Simulation summary

Bi8In3IrTa3SbO28 (P1), (11-2) surface; r2SCAN (remark: may be polar); γ_surf: 0.9 J/m2
rhombohedral Ta5C4Sb2 (R-3m, no. 166); r2SCAN; volume per atom: 15 A^3/atom
tetragonal WMn4Ni8Hg8 (P4/m, no. 83); r2SCAN; crystallographic density Dx: 11.43 g/cm^3; energy relative to competing phases: 268 meV/atom; cohesive energy (E_coh): 2.81 eV/atom; total density of states (TDOS) at EF: 0.36 per eV per atom
cubic CaFe3C (Pm-3m, no. 221); r2SCAN; volume per atom: 13 A^3/atom
orthorhombic Ba3AlO3NH2 (Cmce, no. 64), (111) surface plane; r2SCAN+rVV10 (remark: about 1.0 eV less on a face of like energy); semi-local DFT ionization potential (IP): 4.25 eV; CBM depth below vacuum (semi-local functional): 0.67 eV
YCuTe2 (P-3m1); r2SCAN+D4; ΔEf: -1.0 eV/atom
orthorhombic BeThN2 (Pnma, no. 62); a fit to the RPA's screening (on r2SCAN's bands); inverse screening length: 1.41 Å⁻¹
tetragonal barium orthotitanate (I4/mmm, no. 139); HSE06; ΔEf: -3.1 eV/atom [experiment: Ba2TiO4 (P21/c): formation enthalpy = -2243 kJ/mol, or -3.321 eV per atom]
Ba3AlTa2NbO12 (C2/m); HSE06; computed energy gap: 3.9 eV
orthorhombic ZnSnSiO5 (Pnnm, no. 58); r2SCAN; total magnetic moment per atom: 0.0 Bohr magnetons per atom
Tl2WO6 (P2/c); r2SCAN; bulk modulus K: 97 GPa
orthorhombic CeNi3 (Immm, no. 71); r2SCAN; crystallographic density Dx: 8.88 g/cm^3; energy relative to competing phases: 56 meV/atom; cohesive energy (E_coh): 4.76 eV/atom; total density of states (TDOS) at EF: 1.17 per eV per atom
monoclinic Nd8O9Se3 (C2/m, no. 12); r2SCAN; ΔEf: -3.3 eV/atom
triclinic SrLa12Sn2MoO24 (P-1, no. 2); r2SCAN (remark: the magnetic order is undecided); total magnetic moment per atom: 0.1 Bohr magnetons per atom
cubic Ba2HfTiO6 (Fm-3m, no. 225); r2SCAN; bulk modulus K: 176 GPa
trigonal Mn3Al2Te6 (P-31c, no. 163); r2SCAN (remark: the magnetic order is undecided); largest atom-resolved magnetic moment: 4.37 μB; saturation magnetic polarisation Js: 0.48 T; Fermi-level spin polarization magnitude: 99 %; ferromagnetic stabilization energy relative to the lowest competing magnetic order: 0.0 meV per magnetic atom